compound; space group; system; functional; remark; result; observed
YSc₃Al₂N₆; C2; (001) biaxial strain, ε = -2%; DFT (r2SCAN); -; theoretical lowest direct band-gap energy E_dir 1.699 eV; -
rutile magnesium difluoride; -; -; DFT (PBEsol); -; theoretical lowest direct band-gap energy E_dir 6.891 eV; band gap 12.2 eV
NaCsGeCl₆; F4̄3m; (110) biaxial strain, ε = +1.6%; DFT (PBE); -; theoretical lowest direct band-gap energy E_dir 1.559 eV; -
3R graphite (carbon); -; (0001) biaxial strain, ε = -1%; rev-vdW-DF2; without LO-TO splitting; highest optical phonon frequency at Γ 1617 1/cm; unstrained C (diamond, Fd-3m): highest zone-centre phonon 1331 cm⁻¹ (Raman)
CuBi; R3̄m; -; DFT (r2SCAN); -; volume 21.6 Å³ per atom; -
BeZnSnGeP₄; I4̄; -; DFT (PBEsol); -; "lattice constant a 5.398 Å; c-axis length 10.76 Å; mass per unit volume 4.128 g/cc; mean nearest-neighbour (NN) spacing 2.253 Å; minimum first-shell distance around Be 2.164 Å; distance from beryllium to the furthest atom in its first coordination sphere 2.164 Å"; -
Ca₃Pb; Pm3̄m; -1.6% [001] uniaxial strain; DFT (r2SCAN); -; "strain energy 1.546 meV/atom; σ_uniaxial (tensile > 0) -0.972 GPa"; -
RbRe₂O₆; Fd3̄m; -; DFT (r2SCAN); -; "N(E) within ~0.4 eV of EF 0.324 states/eV per atom; DOS spin polarization near EF 57.33 %; largest local spin magnetic moment μ_spin 1.189 μ_B"; -
Pb₂MgBr₆; P3̄m1; in the unit cell of Ba₂MgBr₆; HSE06@PBE; -; theoretical lowest direct band-gap energy E_dir 3.906 eV; -
AlBP2; P-4m2; -; DFT (PBE); -; volume 16.0 Å³ per atom; -
CdZnSSe; R3m; +1% biaxial strain in the (0001) plane; HSE06@PBE; -; theoretical Eg 1.55 eV; Cd0.5Zn0.5S0.5Se0.5 (wurtzite, P63mc): band gap 2.45 eV (film, 300 K, optical transmission)
InVTe₄; P2/m; (001) biaxial strain, ε = +0.75%; PBE+D3(BJ); -; "distance from tellurium to the furthest atom in its first coordination sphere 2.962 Å; out-of-plane strain ε⊥ for the (001) orientation -0.558 %"; -